{"compound": "Li3LaSb2", "space_group": "P-3m1", "system": "on the lattice of Li3LaBi2", "method": "r2SCAN meta-GGA", "remark": "without LO-TO splitting", "highest-frequency Γ mode without LO–TO splitting [1/cm]": 341}
{"compound": "monoclinic ordered MoS0.5SeTe0.5", "space_group": "Pm", "system": "biaxial ε∥ = -1%, (001) plane", "method": "rVV10", "remark": "without LO-TO splitting", "highest-frequency Γ mode without LO–TO splitting [1/cm]": 379}
{"compound": "hexagonal delafossite ScCuO2", "system": "-1% uniaxial strain parallel to [1-100]", "method": "GGA-PBEsol", "remark": "without LO-TO splitting", "highest-frequency Γ mode without LO–TO splitting [1/cm]": 741}
{"compound": "tetragonal ordered Cd0.25Hg0.25Zn0.5Se", "space_group": "P-42m", "method": "SOGGA", "remark": "without LO-TO splitting", "highest-frequency Γ mode without LO–TO splitting [1/cm]": 207}
{"compound": "triclinic K6B2AsP3", "space_group": "P1", "method": "r2SCAN meta-GGA", "remark": "without LO-TO splitting", "highest-frequency Γ mode without LO–TO splitting [1/cm]": 1127}
{"compound": "rhombohedral Cs3TlF4", "space_group": "R3m", "method": "optB88-vdW", "remark": "without LO-TO splitting", "highest-frequency Γ mode without LO–TO splitting [1/cm]": 177}
{"compound": "cubic NaBaScWO6", "space_group": "F-43m", "method": "HSE06 hybrid DFT", "remark": "without LO-TO splitting", "highest-frequency Γ mode without LO–TO splitting [1/cm]": 899}
{"compound": "monoclinic H2SO4 (sulphuric acid)", "space_group": "C2/c", "system": "6 GPa", "method": "r2SCAN+D3(BJ)", "remark": "without LO-TO splitting", "highest-frequency Γ mode without LO–TO splitting [1/cm]": 2984}
{"compound": "monoclinic ordered K0.5Na0.5TlI2", "space_group": "P2/m", "method": "MACE-MPA-0 (machine-learned potential)", "remark": "without LO-TO splitting", "highest-frequency Γ mode without LO–TO splitting [1/cm]": 115}
{"compound": "Zr3TiBi2Sb2", "space_group": "P3m1", "method": "r2SCAN meta-GGA", "remark": "without LO-TO splitting", "highest-frequency Γ mode without LO–TO splitting [1/cm]": 234}
{"compound": "InGaAl2Sb4", "space_group": "Amm2", "method": "GGA-PBEsol", "remark": "without LO-TO splitting", "highest-frequency Γ mode without LO–TO splitting [1/cm]": 316}
{"compound": "tetragonal RhPt2Sn", "space_group": "P4/mmm", "method": "HSE06 hybrid DFT", "remark": "without LO-TO splitting", "highest-frequency Γ mode without LO–TO splitting [1/cm]": 210}
{"compound": "WSnS2Te2", "space_group": "C2", "method": "r2SCAN meta-GGA", "remark": "without LO-TO splitting", "highest-frequency Γ mode without LO–TO splitting [1/cm]": 470}
{"compound": "rhombohedral Mg2Be3STe4", "space_group": "R3m", "method": "r2SCAN meta-GGA", "remark": "without LO-TO splitting", "highest-frequency Γ mode without LO–TO splitting [1/cm]": 589}
{"compound": "cubic ordered Mg0.5Zn0.5In2O4", "space_group": "F-43m", "system": "-1.5% uniaxial strain parallel to [111]", "method": "r2SCAN meta-GGA", "remark": "without LO-TO splitting", "highest-frequency Γ mode without LO–TO splitting [1/cm]": 602}
{"compound": "cubic NbCoCuAl", "space_group": "F-43m", "method": "GGA-PBEsol", "remark": "without LO-TO splitting", "highest-frequency Γ mode without LO–TO splitting [1/cm]": 305}
{"compound": "monoclinic ordered CdGeAs0.5P1.5", "space_group": "C2", "system": "-1% uniaxial strain parallel to [100]", "method": "GGA-PBEsol", "remark": "without LO-TO splitting", "highest-frequency Γ mode without LO–TO splitting [1/cm]": 374}
{"compound": "monoclinic N (elemental nitrogen)", "space_group": "C2/c", "system": "4 GPa", "method": "r2SCAN+D3(BJ)", "remark": "without LO-TO splitting", "highest-frequency Γ mode without LO–TO splitting [1/cm]": 2503, "experimental value": "N2 (Pa-3) at ambient pressure: highest zone-centre phonon = 2328 cm⁻¹ (Raman)"}
{"compound": "tetragonal HfAs", "space_group": "P4/nmm", "method": "PET-MAD-S 1.6 (machine-learned potential)", "remark": "without LO-TO splitting", "highest-frequency Γ mode without LO–TO splitting [1/cm]": 229}
{"compound": "MoPtAl2", "space_group": "P4/mmm", "method": "DFT-LDA", "remark": "doubtful: differences from other cells or methods may come from unequal k-meshes, smearings or other settings; without LO-TO splitting", "highest-frequency Γ mode without LO–TO splitting [1/cm]": 368}
{"compound": "HfSn2Se6", "space_group": "R-3", "system": "at 2 GPa", "method": "rVV10", "remark": "without LO-TO splitting", "highest-frequency Γ mode without LO–TO splitting [1/cm]": 215}
{"compound": "orthorhombic Ga4AlAs2Bi3", "space_group": "Imm2", "method": "PET-OMat-S (machine-learned potential)", "remark": "without LO-TO splitting", "highest-frequency Γ mode without LO–TO splitting [1/cm]": 307}
{"compound": "monoclinic ordered Hf0.2Ti0.8S2", "space_group": "C2/m", "system": "biaxial ε∥ = -0.8%, (001) plane", "method": "rVV10", "remark": "without LO-TO splitting", "highest-frequency Γ mode without LO–TO splitting [1/cm]": 353}
{"compound": "cubic Fr2CsAuF6", "space_group": "Fm-3m", "method": "PET-MAD-S 1.6 (machine-learned potential)", "remark": "without LO-TO splitting", "highest-frequency Γ mode without LO–TO splitting [1/cm]": 437}